Within GLLB-SC, Sb2SeTe2 (space group R3m) is found to have a theoretical band gap of 0.33 eV. Experiment gives Sb2SeTe2 (alloy, R-3m) a band gap of 0.24 eV (300 K, infrared transmission). The (11-20) surface of RuCoCu2 (space group P3m1) (7.7 Å film) was studied in GGA-PBEsol, where its density of states within about 0.2 eV of the Fermi level equals 0.985 states/eV per atom, its spin polarisation near the Fermi level equals -14.87 % and its largest spin moment on one atom equals 1.698 μB. The (010) surface of Mg5S3Se2 (space group Cm) (6.1 Å film) was studied in GGA-PBEsol, where its electron affinity equals 3.19 eV. A (10-10)-oriented slab of silver titanium germanide (AgTiGe) (roughly 12 angstroms thick, using the ordered phase's crystallographic axes) was studied in GGA-PBE, where its theoretical band gap equals 0.00 eV.